When orthorhombic Sc₂SrTe₄ (space group Pnma) is calculated with r²SCAN+rVV10, the computed direct gap Eg^dir is 0.69 eV and the computed E_gap with SO coupling is 0.49 eV.
We ran DFT-HSE06 on triclinic TiRhF₆ (space group P-1) and found that its computed direct gap Eg^dir is 2.58 eV.
We ran DFT-HSE06 on triclinic C₃₈H₃₀Cl₂O₂P₂Ru (space group P-1) and found that its computed direct gap Eg^dir is 3.92 eV and its computed E_gap with SO coupling is 3.92 eV.
When triclinic C₂₈H₃₆N₂ (space group P-1) is calculated with DFT-HSE06, the computed direct gap Eg^dir is 5.26 eV and the computed E_gap with SO coupling is 5.23 eV.
We ran DFT-HSE06 on orthorhombic AlNa₃Sb₂ (space group Ibam) and found that its computed direct gap Eg^dir is 1.51 eV, its computed E_gap with SO coupling is 0.99 eV and its computed direct band gap with SOC is 1.40 eV.
We ran DFT-r2SCAN on tetragonal BiInIr₂Nb₂ (space group I-42d) and found that its computed direct gap Eg^dir is 0.62 eV and its computed E_gap with SO coupling is 0.62 eV.
We ran DFT-HSE06 on trigonal RuHgCsCl₆ (space group P312) and found that its computed direct gap Eg^dir is 1.90 eV.
We ran DFT-HSE06 on monoclinic Ag₂NbO₆P (space group C2/m) and found that its computed direct gap Eg^dir is 4.13 eV and its computed E_gap with SO coupling is 4.00 eV.
We ran DFT-HSE06 on PdAs2O6 (space group Pmna) and found that its computed direct gap Eg^dir is 3.77 eV and its computed E_gap with SO coupling is 3.69 eV.
When monoclinic NpFr₃Cl₆ (space group C2/m) is calculated with DFT-HSE06, the computed direct gap Eg^dir is 3.37 eV.
We ran DFT-HSE06 on FeCm3O6 (space group Cmc21) and found that its computed direct gap Eg^dir is 3.70 eV and its computed E_gap with SO coupling is 3.39 eV.
When monoclinic FeNa₂H₂F₈ (space group C2/m) is calculated with DFT-HSE06, the computed direct gap Eg^dir is 2.77 eV.
We ran DFT-HSE06 on triclinic calcium pyroniobate (Ca₂Nb₂O₇) (space group P-1) and found that its computed direct gap Eg^dir is 5.77 eV and its computed E_gap with SO coupling is 5.73 eV. Experimentally, Ca2Nb2O7 (phase not stated) has a band gap of 4.3 eV (powder).
When tetragonal AlGaBeSe₄ (space group I-4) is calculated with DFT-HSE06, the computed direct gap Eg^dir is 2.80 eV, the computed E_gap with SO coupling is 2.66 eV and the computed direct band gap with SOC is 2.66 eV.
When trigonal V₂MnAg₂BaO₈ (space group P-3) is calculated with DFT-HSE06, the computed direct gap Eg^dir is 3.58 eV.
When trigonal SnBa₃Ge₂O₈ (space group P-3m1) is calculated with DFT-HSE06, the computed direct gap Eg^dir is 3.96 eV, the computed E_gap with SO coupling is 3.34 eV and the computed direct band gap with SOC is 3.93 eV.
When BaCu3InS4 (space group Ama2) is calculated with DFT-HSE06, the computed direct gap Eg^dir is 2.03 eV and the computed E_gap with SO coupling is 2.03 eV. In experiments on it, the band gap is 2.02 eV (UV-vis diffuse reflectance).
We ran DFT-HSE06 on monoclinic Pd₂CuO₅ (space group C2/c) and found that its computed direct gap Eg^dir is 1.63 eV.
We ran DFT-HSE06 on EuPtBr6 (space group C2/c) and found that its computed direct gap Eg^dir is 0.99 eV.
We ran r²SCAN+rVV10 on RbTlCuCl5 (space group C2/c) and found that its computed direct gap Eg^dir is 0.30 eV and its computed E_gap with SO coupling is 0.23 eV.
We ran DFT-HSE06 on monoclinic SnFeLi₂O₄ (space group C2/c) and found that its computed direct gap Eg^dir is 2.11 eV and its computed E_gap with SO coupling is 2.11 eV.
We ran DFT-HSE06 on triclinic C₂₄H₂₀Cd₂Cl₂N₁₂O₂ (space group P-1) and found that its computed direct gap Eg^dir is 2.80 eV and its computed E_gap with SO coupling is 2.80 eV.
We ran GW (G0W0 from r²SCAN) on alpha-manganese sulphate and found that its computed direct gap Eg^dir is 7.40 eV, its computed E_gap with SO coupling is 7.11 eV, its Z factor at the valence band edge is 0.78 and its QP renormalization factor Z_CBM is 0.83.
When VS2I2 (space group P-1) is calculated with DFT-HSE06, the computed direct gap Eg^dir is 2.16 eV and the computed E_gap with SO coupling is 2.05 eV.
We ran DFT-HSE06 on triclinic GaCuCOCl₄ (space group P-1) and found that its computed direct gap Eg^dir is 5.13 eV and its computed E_gap with SO coupling is 5.10 eV.
When triclinic CaFe₄P₄O₁₆ (space group P1) is calculated with DFT-HSE06, the computed direct gap Eg^dir is 1.84 eV.
We ran DFT-HSE06 on monoclinic C₁₁H₁₇CoNO₇S₂ (space group C2/c) and found that its computed direct gap Eg^dir is 3.48 eV.
When tetragonal Ca₂Sr₂SbAsO (space group I4mm) is calculated with DFT-HSE06, the computed direct gap Eg^dir is 1.62 eV, the computed E_gap with SO coupling is 1.40 eV and the computed direct band gap with SOC is 1.44 eV.
We ran DFT-HSE06 on NaAgZn2Br6 (space group C2/c) and found that its computed direct gap Eg^dir is 3.58 eV and its computed E_gap with SO coupling is 3.46 eV.
We ran DFT-HSE06 on triclinic TiLi₂NaCl₆ (space group P1) and found that its computed direct gap Eg^dir is 2.74 eV.
When monoclinic C₁₄H₁₂FNO₂ (space group Pc) is calculated with r²SCAN+rVV10, the computed direct gap Eg^dir is 2.94 eV.
When trigonal LaCuS₂O₈ (space group P-3m1) is calculated with DFT-HSE06, the computed direct gap Eg^dir is 4.02 eV and the computed E_gap with SO coupling is 3.90 eV.